Simulation summary

According to DFT-PBEsol, ordered Ga$_{0.5}$Al$_{0.5}$N (space group P3m1, #156) has a density of 4.742 g/cm³ and a mean distance to the nearest neighbour of 1.909 Å.
According to DFT (LDA), Mg3Zn5O8 (space group Imm2) (+0.75% biaxial strain in the (010) plane) has a calculated band gap of 1.40 eV.
At the MACE-MPA-0 (machine-learned potential) level, boron thiophosphate (BPS$_4$) (space group I222, #23) (remark: doubtful: it includes the strain energy of another functional's geometry) shows a formation energy of -0.27 eV/atom.
According to HSE06@PBE, Rb$_2$Ca$_2$AsSb (space group P4mm, #99) (biaxially strained by +1.5% in the (001) plane, cell otherwise fixed) has a calculated band gap of 2.02 eV.
At the DFT-PBE level, cotunnite HfO2 (space group Pnma) (-2.25% biaxial strain in the (100) plane) shows a volume of 9.7 Å³/atom. As measured, unstrained HfO2 (P21/c) has a volume of 11.53 Å³/atom (diffraction).
According to LAK, Ba$_2$TiSnO$_6$ (space group P4/mmm, #123) (remark: doubtful) has a mean electron effective mass of 0.75 m_e.
At the Tersoff (force field) level, 19H-carborundum ((0001) biaxial strain, ε = -1.5%) shows an energy relative to the unstrained cell of 8.903 meV/atom and a mean in-plane stress, positive in tension of -9.422 GPa.
At the PET-MAD-S 1.6 (machine-learned potential) level, B4 magnesium selenide shows a volume of 26.4 Å³/atom.
At the DFT (LDA) level, L10 PtNi shows a calculated band gap of 0.00 eV. In experiments on Pt0.5Ni0.5 (alloy, disordered fcc, Fm-3m), the band gap is 0 eV (a metal, no gap).
According to BLYP, Hf$_2$AlTiC$_4$ (space group Pmmm, #47) (uniaxially strained by +1% along [100]) has a density of states within about 0.2 eV of the Fermi level of 0.334 states/eV per atom.
According to PBE+D3(BJ), Pb$_3$Ge$_8$C (space group Pm, #6) (keeping the Sn$_3$Ge$_8$C lattice) has a density of states within about 0.4 eV of the Fermi level of 0.224 states/eV per atom.
At the DFT-PBEsol level, rock-salt bismuth monoselenide (pressure: 1 GPa) shows a volume of 28.3 Å³/atom. Experiment gives BiSe (Fm-3m) at ambient pressure a volume of 26.87 Å³/atom (diffraction).
According to rigid-ion Morse (force field), SnGeSi$_2$O$_8$ (space group Pmmm, #47) (uniaxially strained by +0.5% along [010]) has a volume of 9.5 Å³/atom.
At the DFT-r2SCAN level, Ni$_4$SiO$_7$ (space group P6$_3$, #173) shows a largest spin moment on one atom of 1.650 μB.
According to PBE+D3(BJ), Sb$_2$SSe$_2$ (space group P3m1, #156) (pressure: 3 GPa) has a volume of 24.4 Å³/atom.
According to SevenNet-l3i5 (machine-learned potential), Li$_3$Ni$_3$AgO$_8$ (space group R-3m, #166) ((0001) biaxial strain, ε = +1%) has a volume of 10.1 Å³/atom.
At the DFT (LDA) level, Mn$_2$GaAlPb$_2$ (space group P4mm, #99) (keeping the Mn$_2$GaAlSn$_2$ lattice) (remark: doubtful: the result may owe much to the strain of another method's geometry) shows a net magnetic moment of 0.96 μB/atom.
At the DFT-PBEsol level, AsTaS$_4$ (space group Cmmm, #65) shows a density of states within about 0.2 eV of the Fermi level of 0.240 states/eV per atom.
At the PET-OMat-S (machine-learned potential) level, InGa3Al2N6 (space group Cm) (+1.5% biaxial strain in the (001) plane) shows an energy relative to the unstrained cell of 5.166 meV/atom and a mean in-plane stress, positive in tension of 4.547 GPa.
According to DFT-PBE, ordered Ge$_{0.125}$Si$_{0.875}$ (space group P-43m, #215) (biaxially strained by -2.25% in the (001) plane, cell otherwise fixed) has a calculated band gap of 0.23 eV.
According to r2SCAN+D4, InGaSeTe (space group P-6m2) has a hole mass (harmonic mean over directions) of 0.176 m_e.
According to LAK, molybdenum diarsenide (MoAs$_2$) (space group Pa-3, #205) (remark: doubtful: it includes the strain energy of another functional's geometry) has a formation energy of 0.24 eV/atom.
At the r2SCAN+D3(BJ) level, AuCuSn$_2$ (space group P-31m, #162) (uniaxially strained by +2.4% along [1-100]) shows a density of states within about 0.4 eV of the Fermi level of 0.318 states/eV per atom, an energy relative to the unstrained cell of 2.028 meV/atom and a uniaxial stress, positive in tension of 1.165 GPa.
According to DFT-r2SCAN, Hf4Zr3N7 (space group R-3m) has a lattice constant a of 3.209 Å, a lattice constant c of 55.33 Å, a density of 10.96 g/cm³, a mean distance to the nearest neighbour of 2.250 Å, a shortest distance from Hf to its first shell of neighbours of 2.218 Å and a longest distance from Hf to its first shell of neighbours of 2.278 Å.
At the DFT (LDA) level, Hf4PtSi3 (space group Pm) (+4.5% biaxial strain in the (001) plane, other dimensions held) shows a density of states within about 0.2 eV of the Fermi level of 0.631 states/eV per atom.
At the LAK level, EuO (space group Fm-3m) (+0.5% uniaxial strain along [111]) shows a volume of 16.8 Å³/atom. In experiments on unstrained EuO (Fm-3m), the volume is 17.01 Å³/atom (diffraction).
According to DFT (LDA), wurtzite CdTe (space group P63mc) has a mean electron effective mass of 0.06 m_e. Experimentally, CdTe (F-43m) has an electron mass of 0.096 m_e (298 K, density-of-states).
According to DFT-PBEsol, MgMnTe$_2$ (space group P3m1, #156) (keeping the MgZnTe$_2$ lattice) has a mean distance to the nearest neighbour of 2.680 Å and a mean distance from the Mn site to its 4 nearest neighbours of 2.673 Å.
According to PBE+D3, wurtzite-derived magnesium germanium nitride has a volume of 12.1 Å³/atom.
At the DFT-r2SCAN level, Co$_2$PdNiGe$_4$ (space group Pm, #6) ((001) biaxial strain, ε = -0.75%) shows a calculated band gap of 0.00 eV.
According to DFT-PBE, Dy$_6$NiSi$_2$Se$_{14}$ (space group P3, #143) has a formation energy of -1.62 eV/atom.
According to mBJ, Mg2SSe (space group R-3m) (+2.4% biaxial strain in the (11-20) plane) (remark: doubtful) has a mean electron effective mass of 0.36 m_e.